First-principles data

Task: estimate the PET-OMat-S (machine-learned potential) result for HfZr<sub>5</sub>RuS (P1, triclinic).
Answer: bulk modulus B 108 GPa

Task: estimate the MACE-MPA-0 (machine-learned potential) result for InVO<sub>4</sub> (I4<sub>1</sub>/a, tetragonal).
Answer: bulk modulus B 129 GPa
Measurements on InVO4 (Cmcm) find a bulk modulus of 69 GPa (powder, synchrotron X-ray diffraction in a diamond-anvil cell).

Task: estimate the DFT (r2SCAN) result for BeCd<sub>4</sub>S<sub>5</sub> (I-4, tetragonal).
Answer: bulk modulus B 67 GPa

Q: What does DFT (PBEsol) give for Hg<sub>2</sub>ZnO<sub>3</sub> (Cmc2<sub>1</sub>, orthorhombic)?
A: The bulk modulus B is 106 GPa.

Task: estimate the EAM (force field) result for TiTaMo<sub>2</sub> (Cmcm, orthorhombic).
Answer: bulk modulus B 200 GPa

Q: What does MACE-MPA-0 (machine-learned potential) give for CoCrP<sub>2</sub> (Pmc2<sub>1</sub>, orthorhombic)?
A: The bulk modulus B is 163 GPa.

Q: What does DFT (PBEsol) give for AgZn<sub>2</sub>GaO<sub>4</sub> (I-42m, tetragonal)?
A: The bulk modulus B is 134 GPa.

Task: estimate the DFT (PBEsol) result for Y<sub>8</sub>Ge<sub>5</sub>Sn (I-4, tetragonal).
Answer: bulk modulus B 71 GPa

Task: estimate the DFT (r2SCAN) result for TaTiFe (Imma, orthorhombic).
Answer: bulk modulus B 168 GPa

Q: What does PET-OMat-S (machine-learned potential) give for Fe2Co3PdPt (Cm)?
A: The bulk modulus B is 138 GPa.

Q: What does PET-OMat-S (machine-learned potential) give for Fe<sub>5</sub>Al<sub>6</sub> (Immm, orthorhombic)?
A: The bulk modulus B is 138 GPa.

Task: estimate the PET-OMat-S (machine-learned potential) result for Co3Ni3Cu10 (Cmmm).
Answer: bulk modulus B 159 GPa

Task: estimate the DFT (PBEsol) result for Mg<sub>3</sub>Rh<sub>2</sub>Cu (P4/mmm, tetragonal).
Answer: bulk modulus B 108 GPa

Q: What does hybrid DFT (HSE06) give for CoAl<sub>6</sub>Si<sub>2</sub> (P-62m, hexagonal)?
A: The bulk modulus B is 109 GPa.

Task: estimate the PET-OMAD-S (machine-learned potential) result for ScAlN2 (Pmc21).
Answer: bulk modulus B 138 GPa

Task: estimate the EAM (force field) result for WCu<sub>5</sub>PtNi (I4mm, tetragonal) (remark: doubtful: it relaxed to a cell whose proportions differ from the given one's by over 8%).
Answer: bulk modulus B 103 GPa

Task: estimate the CHGNet 0.3.0 (machine-learned potential) result for VTlF<sub>2</sub> (R-3m, rhombohedral).
Answer: bulk modulus B 23 GPa

Task: estimate the DFT (r2SCAN) result for ZrGeO4 (P4/nbm).
Answer: bulk modulus B 239 GPa
When ZrGeO4 (I41/a) is measured, the bulk modulus is 238 GPa (high-pressure angle-dispersive powder X-ray diffraction).

Q: What does DFT (PBEsol) give for Sc3IrGa5 (P-62m)?
A: The bulk modulus B is 111 GPa.

Q: What does DFT (r2SCAN) give for Co<sub>2</sub>MgAl (I4/mmm, tetragonal)?
A: The bulk modulus B is 152 GPa.

Q: What does DFT (PBEsol) give for La<sub>4</sub>Zn<sub>2</sub>O (I4/mmm, tetragonal)?
A: The bulk modulus B is 60 GPa.

Q: What does PET-OMat-S (machine-learned potential) give for CaLaPd<sub>2</sub>As<sub>2</sub> (P-3m1, trigonal)?
A: The bulk modulus B is 75 GPa.

Task: estimate the DFT (r2SCAN) result for Sc<sub>4</sub>Zr<sub>2</sub>Al<sub>2</sub>SiC (I4/mmm, tetragonal).
Answer: bulk modulus B 92 GPa

Q: What does DFT (PBEsol) give for TiTaNi<sub>2</sub>Al<sub>4</sub> (Pmm2, orthorhombic)?
A: The bulk modulus B is 147 GPa.